1. SiO2 (P-3m1): LDA (VWN) theoretical smallest direct gap 6.644 eV; vs observed: SiO2 (P42/mnm): optical gap 8.75 eV (single crystal, 290 K, optical absorption threshold)
2. cadmium mercury zinc sulfide (CdHgZn2S4) (Cm), +1.5% [010] uniaxial strain: sX-LDA theoretical smallest direct gap 1.762 eV
3. Sn2Si3Ge3 (Pm), -1% [001] uniaxial strain: LDA (remark: doubtful: the gap is so narrow that the bands may be crossed or inverted) theoretical smallest direct gap 0.126 eV
4. copper aluminum oxide (CuAlO2) (Pna21): OFR2 theoretical smallest direct gap 0.685 eV
5. Ag2HgGeS4 (I-42m): HSE12 theoretical smallest direct gap 1.636 eV, mh* (harmonic average over directions) 0.398 mₑ
6. Sc4Se3STe2 (C2), -1% (010) biaxial strain: HSE06 theoretical smallest direct gap 1.953 eV, strain energy 2.124 meV/atom, mean in-plane stress σ∥ (positive = tensile) -1.303 GPa
7. Sn4SSeTe2 (R3m): HLE17 theoretical smallest direct gap 0.716 eV
8. sodium lithium antimonide (NaLi2Sb) (R3m): M11 theoretical smallest direct gap 4.769 eV
9. perovskite KZnF3 (Pm-3m): HSE06 theoretical smallest direct gap 8.023 eV
10. scandium gallium nitride (Sc2GaN3) (P-3m1): WC theoretical smallest direct gap 1.925 eV
11. hafnon (HfSiO4), +4.5% shear deformation between [110] and [001]: RS-DDH theoretical smallest direct gap 8.371 eV
12. GaAlN2 (R-3m), +2.25% uniaxial strain along [0001], other dimensions held: B1WC theoretical smallest direct gap 3.589 eV